{"compound": "Rb3Na3Cd6AsP5", "space_group": "P31m", "method": "MS0", "remark": "doubtful: it includes the strain energy of another functional's geometry", "formation energy [eV/atom]": -0.34}
{"compound": "Co4 Nb1 Ru1", "space_group": "No. 216", "method": "MACE-MPA-0 (machine-learned potential)", "remark": "without LO-TO splitting", "highest optical phonon frequency at Γ [1/cm]": 276}
{"compound": "Ge2 Hf2 Nb1", "space_group": "No. 127", "method": "DFT-PBEsol", "C33 [GPa]": 239.4, "C44 [GPa]": 120.4, "Poisson's ratio ν_H in the Hill approximation": 0.234, "isotropic aggregate V_P [km/s]": 5.163, "aggregate shear-wave velocity V_S [km/s]": 3.043, "Θ_D (elastic) [K]": 385.7}
{"compound": "Co1 Ga1 Hf4", "space_group": "No. 124", "method": "DFT-r2SCAN", "ρ [g/cm^3]": 12.41, "nearest-neighbor distance averaged over all atoms [angstrom]": 2.669, "lattice constant a [angstrom]": 6.477, "lattice constant c [angstrom]": 5.375, "average Co-site bond length (10 nearest neighbors) [angstrom]": 2.670}
{"compound": "Ir3B2", "space_group": "Imma", "system": "-1.5% uniaxial strain along [001]", "method": "MACE-MPA-0 (machine-learned potential)", "average volume per atom [A^3/atom]": 11.8}
{"compound": "GaBNSb", "space_group": "P3m1", "system": "at 1.5 GPa", "method": "DFT-r2SCAN", "density of states within about 0.4 eV of the Fermi energy [states/eV per atom]": 0.136}
{"compound": "lead iodide", "system": "isolated sheet", "method": "DFT (LDA)", "average electron effective mass [m_0]": 0.23}
{"compound": "C3 Si5", "space_group": "No. 115", "method": "DFT-PBEsol", "formation energy [eV/atom]": 0.82}
{"compound": "Cd2 S2 Te1 Zn1", "space_group": "No. 156", "system": "uniaxial strain ε = +0.75% along [1-100]", "method": "HSE12s", "theoretical band gap E_g [eV]": 0.56}
{"compound": "calcium nitride", "space_group": "No. 194", "method": "TASK", "E_onset (α = 10 μm⁻¹) [eV]": 3.654, "589 nm reflectivity [%]": 14.34, "index of refraction n for 589 nm light": 2.219, "optical constant k at λ = 589 nm": 0.000, "index of refraction n for 193 nm light": 1.442, "optical constant k at λ = 193 nm": 0.615}
{"compound": "Bi2O2Te", "space_group": "I4/mmm", "system": "+1.6% biaxial strain in the (100) plane", "method": "DFT-r2SCAN", "average volume per atom [A^3/atom]": 20.8}
{"compound": "Ag1 Bi4 Cu2", "space_group": "No. 166", "method": "DFT-PBEsol", "theoretical band gap E_g [eV]": 0.00}
{"compound": "CH3Cl", "space_group": "No. 36", "system": "1.5 GPa", "method": "r²SCAN0", "theoretical band gap E_g [eV]": 8.31}
{"compound": "Ag2 S2 Sr1", "space_group": "No. 141", "system": "uniaxial strain ε = +0.75% along [100]", "method": "DFT-HSE06", "average volume per atom [A^3/atom]": 24.4}
{"compound": "CoFe6Ni7", "space_group": "P4/mmm", "method": "DFT-r2SCAN", "density of states within about 0.4 eV of the Fermi energy [states/eV per atom]": 0.610, "spin polarization near the Fermi level [%]": -57.93, "largest local magnetic moment (spin contribution) [μ_B]": 2.870}
{"compound": "Cu8 Nb1", "space_group": "No. 139", "method": "DFT-PBEsol", "589 nm reflectivity [%]": 49.22, "index of refraction n for 589 nm light": 3.422, "optical constant k at λ = 589 nm": 2.720, "index of refraction n for 193 nm light": 1.105, "optical constant k at λ = 193 nm": 1.864}
{"compound": "orthorhombic tridymite (silica)", "space_group": "No. 20", "system": "uniaxial strain ε = -1% along [100]", "method": "MS-B86bl", "remark": "doubtful", "orientationally averaged effective hole mass (harmonic average) [m_0]": 2.305}
{"compound": "Ag2 Ca1 S1 Se3 Sn1", "space_group": "No. 1", "method": "MACE-MPA-0 (machine-learned potential)", "remark": "without LO-TO splitting", "highest optical phonon frequency at Γ [1/cm]": 315}
{"compound": "Cd3 Mg1 S2 Se2", "space_group": "No. 65", "system": "uniaxial strain ε = +0.5% along [010]", "method": "DFT-r2SCAN", "energy difference ΔE with respect to the unstrained lattice [meV per atom]": 0.128, "σ_uniaxial (tensile > 0) [GPa]": 0.498}
{"compound": "palmierite-type strontium orthovanadate", "system": "uniaxial strain ε = -1.5% along [1-100]", "method": "DFT-r2SCAN", "average volume per atom [A^3/atom]": 14.0, "observed": "unstrained Sr3V2O8 (R-3m): volume 14.10 Å³/atom (diffraction)"}
{"compound": "Cr1 Ru1 V6", "space_group": "No. 65", "method": "DFT-r2SCAN", "longest Ru–neighbour distance in the first coordination sphere [angstrom]": 2.576}
{"compound": "Cd7 Se4 Sn1 Te4", "space_group": "No. 6", "method": "r²SCAN+rVV10", "average volume per atom [A^3/atom]": 25.7}
{"compound": "Ge2 Hf1 Pt2", "space_group": "No. 139", "method": "DFT-r2SCAN", "formation energy [eV/atom]": -0.41}
{"compound": "YbB12", "space_group": "Fm-3m", "method": "PET-OMat-S (machine-learned potential)", "lowest optical phonon frequency at Γ (imaginary shown as negative) [1/cm]": 155.4}
{"compound": "Sn1 Ti2 W1", "space_group": "No. 63", "method": "MACE-MPA-0 (machine-learned potential)", "remark": "without LO-TO splitting", "highest optical phonon frequency at Γ [1/cm]": 263}
{"compound": "wolframite-type nickel molybdate", "space_group": "No. 13", "system": "10 GPa", "method": "DFT-r2SCAN", "net magnetic moment μ [Bohr magnetons per atom]": 0.33}
{"compound": "Pd3 Sc2 Si4 Zn1", "space_group": "No. 115", "method": "DFT-PBEsol", "ρ [g/cm^3]": 6.211, "nearest-neighbor distance averaged over all atoms [angstrom]": 2.487, "lattice constant a [angstrom]": 3.788, "lattice constant c [angstrom]": 10.94, "average Sc-site bond length (16 nearest neighbors) [angstrom]": 3.130}
{"compound": "Pb3ZnSTe3", "space_group": "R3m", "method": "PET-OMat-S (machine-learned potential)", "remark": "without LO-TO splitting", "highest optical phonon frequency at Γ [1/cm]": 284}
{"compound": "Ni1 Sb2 Se6", "space_group": "No. 12", "method": "optPBE-vdW", "density of states within about 0.2 eV of the Fermi energy [states/eV per atom]": 0.466}
{"compound": "NiReS4", "space_group": "Cmmm", "method": "AM05", "density of states within about 0.2 eV of the Fermi energy [states/eV per atom]": 0.757}
{"compound": "CaIn2GeCl6", "space_group": "R3", "method": "AM05", "average electron effective mass [m_0]": 1.01}
{"compound": "beta′-TaRu", "system": "4 GPa", "method": "LAK", "average volume per atom [A^3/atom]": 16.1, "observed": "TaRu (P4/mmm) at ambient pressure: volume 15.79 Å³/atom (diffraction)"}